formula; symmetry; system; observed; method; remark; result
intermetallic TaCoW2; F-43m; -; -; DFT-LDA; not the ground state; "electronic DOS in a window of about ±0.2 eV centered on the Fermi energy 0.979 states/eV per atom; mean magnitude of the group velocity on the Fermi surface 2.769 10⁵ m/s; spin polarisation of the electronic states near the Fermi level -1.37 %; maximum atom-resolved spin moment 1.011 μ_B"
Mg4AsCl5; P-62m; -; -; vdW-DF-cx; doubtful; harmonic average of the effective mass of holes over crystal directions 3.760 m_0
ZrCo6Ge6; P6/mmm; -; volume 13.32 Å³/atom (diffraction); PET-OMAD-S (machine-learned potential); -; atomic volume 12.7 Å³ per atom
pyrite-type GeO2; -; constrained to the RuO2 lattice; "unstrained GeO2 (amorphous): Poisson's ratio 0.192, longitudinal speed of sound 3510 m/s, transverse speed of sound 2.21 km/s (290 K); unstrained GeO2 (tetragonal, P42/mnm): Debye temperature 870 K"; DFT-LDA; -; "ν_H 0.223; polycrystalline longitudinal sound velocity 7.691 km s⁻¹; v_t (polycrystal) 4.591 km s⁻¹; elastic-constant Debye temperature T_D 722.7 K"
Ga2NAs; P3m1; constrained to the Ga2NP lattice; -; PW91; -; electronic DOS in a window of about ±0.2 eV centered on the Fermi energy 0.122 states/eV per atom
CrTeMo2O12; I4mm; constrained to the WTeMo2O12 lattice; -; DFT (PBE); doubtful; calculated minimum vertical band gap 0.174 eV
V2S3Te; Imm2; -; -; PBE+D3(BJ); -; "electronic DOS in a window of about ±0.4 eV centered on the Fermi energy 0.670 states/eV per atom; spin polarisation of the electronic states near the Fermi level -11.28 %; maximum atom-resolved spin moment 0.616 μ_B"
calcium titanium oxide (CaTiO3); Amm2; -; CaTiO3 (Pnma): volume 11.18 Å³/atom (298 K, diffraction); SevenNet-0 (machine-learned potential); -; atomic volume 12.0 Å³ per atom
sodium lithium cobalt oxide (NaLiCo2O4); Pmm2; -; -; DFT (PBEsol); -; atomic volume 9.4 Å³ per atom
Ga2TeSe; R3m; -; -; PBE+D3; -; atomic volume 28.2 Å³ per atom
zinc selenide (ZnSe); P4/nmm; (001) plane strained biaxially by -3%; unstrained ZnSe (zincblende, F-43m): highest zone-centre phonon 207 cm⁻¹ (Raman scattering); r2SCAN+D3(BJ); without LO-TO splitting; ω_max(Γ) 261 cm^-1
Zr6Al2CO; C2/m; -; -; DFT (PBEsol); -; "distance from carbon to the closest atom in its first coordination shell 2.274 angstrom; maximum distance from C to its first-shell neighbors 2.278 angstrom"
InGaAl2N4; P-42m; +4.5% biaxial strain in the (100) plane, other dimensions held; -; DFT-LDA; -; "harmonic average of the effective mass of holes over crystal directions 0.410 m_0; strain energy 54.48 meV/atom; average in-plane normal stress (+ tensile, − compressive) 15.50 GPa"
niobium zirconium oxide (NbZr2O6); Immm; (001) plane strained biaxially by -0.8%; -; LAK; -; atomic volume 11.1 Å³ per atom
zirconium bromide (ZrBr4); P2/c; (001) plane strained biaxially by -3%; -; GLLB-SC; -; calculated minimum vertical band gap 4.699 eV
PtPF; P3m1; external pressure of 2 GPa; -; PW91; -; calculated minimum vertical band gap 1.483 eV